cubic BaTiO3 in Pm-3m; PBEsol; volumetric mass density 6.176 g cm⁻³; mean nearest-neighbour distance 2.151 Å; a-axis lattice constant 3.973 Å; average distance from the Ti site to its 6 nearest neighbors 1.986 Å; vs measured: density = 6 g/cm³ (cubic perovskite), a = 3.98 Å (perovskite (E2_1), indexed as cubic perovskite type)
Al₂Cd in I4/mmm; PBE; Fermi-surface average of vF 13.46 10⁵ m/s
ordered Ge₀.₂₅Si₀.₇₅O₂ in C2/m; r2SCAN+D3(BJ) (remark: without LO-TO splitting); highest optical phonon frequency at Γ 940 1/cm
bismuth monoselenide (BiSe) in P2₁/c; MACE-MPA-0 (machine-learned potential) (remark: doubtful: it includes the strain energy of another functional's geometry); ΔE (vs. P3̄m1 phase) 125.8 meV atom⁻¹
Pt₂CuAl in P4/mmm, uniaxial [001] strain of +3.6%; PBEsol; avg. transverse strain εT -1.251 %
tantala (Ta₂O₅) in Cm; r²SCAN; atomic volume 12.9 A^3/atom; vs measured: Ta2O5 (Pmmm): volume = 12.73 Å³/atom (diffraction)
wurtzite aluminum nitride; PBE; calculated smallest direct gap 4.052 eV; vs measured: band gap = 6.0 eV (wurtzite, 300 K)
BaSrHf2O6 in P4/mmm, at 9 GPa; r²SCAN; relative volume change -4.484 %
Cd2ZnSeTe2 in P3m1, +1.6% biaxial strain in the (10-10) plane, other dimensions held; PET-OMAD-S (machine-learned potential); strain energy per atom 4.908 meV atom⁻¹; average in-plane normal stress (+ tensile, − compressive) 1.574 GPa
ordered In₀.₅Al₀.₅P in R3m, -2% biaxial strain parallel to (0001); vdW-DF-cx; calculated smallest direct gap 1.235 eV; vs measured: In0.5Al0.5P (zincblende random alloy, F-43m): smallest direct gap = 2.6 eV (film, low-temperature optical absorption)
PbSnSe₂ in R3̄m, uniaxial [112̄0] strain of +2.4%; PBEsol; strain energy per atom 2.795 meV atom⁻¹; σ_uniaxial (tensile > 0) 1.437 GPa
ordered NaTa₀.₅Nb₀.₅O₃ in R3̄; SevenNet-l3i5 (machine-learned potential); ΔEf -2.53 eV atom⁻¹
K3GaTe3 in P21/c; HSE06; calculated smallest direct gap 2.554 eV
BaSnTi2O6 in Imm2; PBEsol; min. optical phonon freq. at Γ (imag. as negative) 54.23 1/cm; direction-averaged optical dielectric constant 6.699; mean long-wavelength refractive index 2.588
ordered In₀.₅Al₀.₂₅Ga₀.₂₅As₀.₇₅Sb₀.₂₅ in Amm2, 100% unlike-species pairs, Amm2 ordering; AM05 (remark: doubtful: it includes the strain energy of another functional's geometry); ΔEf -0.21 eV atom⁻¹
K2NiF4-type Sr₂MoO₄, uniaxial [110] strain of +1.2%; PBE; calculated Eg 0.00 eV; vs measured: unstrained Sr2MoO4 (I4/mmm): band gap = 0 eV (a metal, no gap)
Sc6InAlN8 in Pmmm; PBE; a-axis lattice constant 3.183 Å; lattice parameter b 6.340 Å; c-axis lattice parameter 9.036 Å; volumetric mass density 4.768 g cm⁻³; mean nearest-neighbour distance 2.193 Å; distance from aluminum to the closest atom in its first coordination shell 2.178 Å
Fe₂CoNi in P4/mmm; EAM (force field); atomic volume 11.5 A^3/atom
PZO (PbZrO₃) in Amm2; SevenNet-l3i5 (machine-learned potential); atomic volume 15.2 A^3/atom; vs measured: volume = 14.36 Å³/atom (diffraction)
MoSSe in Cm, -1.2% biaxial strain parallel to (100); PBE+D3(BJ); a-axis lattice constant 25.56 Å; lattice parameter b 3.173 Å; c-axis lattice parameter 5.492 Å; volumetric mass density 6.310 g cm⁻³; mean nearest-neighbour distance 2.434 Å; distance from molybdenum to the closest atom in its first coordination shell 2.385 Å
TaNbCN in P-6m2; PET-MAD-S 1.6 (machine-learned potential); atomic volume 11.2 A^3/atom
chromium mononitride (CrN) in I4/mmm; PBE; atomic volume 8.8 A^3/atom; vs measured: CrN (Fm-3m): volume = 8.92 Å³/atom (diffraction)
L12 Cu₃Au in Pm3̄m; LDA (remark: doubtful); Fermi-surface average of vF 9.022 10⁵ m/s
rock-salt InN in Fm-3m; PBEsol+SOC (remark: doubtful); average DOS within approximately ±0.2 eV of the Fermi level 0.021 states/eV per atom